First-principles data

SrRu2O6 (#162) by r²SCAN+rVV10 -> ρ 5.25 g/cm³, formation energy with respect to competing phases -38 meV/atom, atomization energy per atom 5.30 eV per atom
strontium zirconate (#74) by r2SCAN meta-GGA -> atomic volume 13.9 A^3/atom [experiment: SrZrO3 (Pnma): volume = 13.79 Å³/atom (diffraction)]
K2NiAs2 (#63) by r2SCAN meta-GGA -> ρ 3.73 g/cm³, formation energy with respect to competing phases 182 meV/atom, atomization energy per atom 2.77 eV per atom, DOS(E_F) 0.43 per eV per atom
FrRbHfF6 (#186) by DD-r²SCANH with spin-orbit coupling -> theoretical VBM–CBM gap 11.35 eV
KU2O6 (P4/nmm) by r²SCAN+U -> ρ 6.69 g/cm³, formation energy with respect to competing phases 32 meV/atom
Rb3NaO2 (#72) by r²SCAN+rVV10 -> formation energy from the elements -1.12 eV per atom
BaRuOsO6 (#188) by r2SCAN meta-GGA -> total magnetic moment per atom 0.00 Bohr magnetons per atom
lutetium oxysulfide (#194) by HSE06 hybrid DFT -> theoretical minimum direct energy gap 4.04 eV [experiment: Lu2O2S (P-3m1): band gap = 4.48 eV (powder, diffuse reflectance)]
NiVO(PO4) (C2/c) by r²SCAN+U -> degree of spin polarisation of a current flowing in the best direction 0.0 %, largest altermagnetic splitting between spin-up and spin-down bands 0.00 eV, average altermagnetic (AM) splitting of opposite-spin bands 0.000 eV
HfRuGe (#189) by GGA-PBE -> atomic volume 16.5 A^3/atom
BiU2N2 (#139) by r2SCAN meta-GGA -> total magnetic moment per atom 0.61 Bohr magnetons per atom
Zr6Fe13Sb (#140) by r2SCAN meta-GGA (remark: the magnetic order is undecided) -> total magnetic moment per atom 1.51 Bohr magnetons per atom
Cu3PS4 (P-43m) by HSEsol -> atomic volume 16.9 A^3/atom [experiment: Cu3PS4 (Pmn21): volume = 17.52 Å³/atom (diffraction)]
BaPt3Se4 (#223), no spin by r2SCAN meta-GGA -> formation energy from the elements -0.72 eV per atom
sodium nickel oxide (#59) by r2SCAN meta-GGA -> formation energy from the elements -1.40 eV per atom
CdMn3S4 (I-42m) by r2SCAN meta-GGA -> formation energy from the elements -1.03 eV per atom
MgPd2H (#180) by r2SCAN meta-GGA -> formation energy from the elements -0.44 eV per atom
KCrI2F2 (P-62m) by r²SCAN+U -> total magnetic moment per atom 0.00 Bohr magnetons per atom
CaCu4P2 (P42/mnm) by r²SCAN+rVV10 -> formation energy from the elements -0.52 eV per atom
Cs3Zn4Sb5O18 (#12) by r²SCAN+rVV10 -> K_0 59 GPa
UTa4N5 (R-3m) by r2SCAN meta-GGA (remark: the magnetic order is undecided) -> total magnetic moment per atom 0.20 Bohr magnetons per atom
weissbergite (thallium antimony sulfide) (#2) by r2SCAN meta-GGA -> ρ 5.81 g/cm³, formation energy with respect to competing phases 17 meV/atom, atomization energy per atom 3.04 eV per atom [experiment: density = 5.79 g/cm³ (weissbergite)]
RbY3Te5 (#12) by HSE06 hybrid DFT -> theoretical minimum direct energy gap 1.64 eV
Rb2FeCl4 (I4/mmm), transition: Néel by r²SCAN+U linear response -> mean-field Néel temperature T_N from linear-response theory 143 K, Weiss temperature from linear-response exchange parameters -150 K, energy width of the spin-wave dispersion from a linear-response (LR) calculation 19 meV